Simulation summary

## YCo3 (Cmcm, orthorhombic)
r²SCAN results
volume: 15 Å³ per atom
expt.: YCo3 (R-3m): volume 14.79 Å³/atom (diffraction)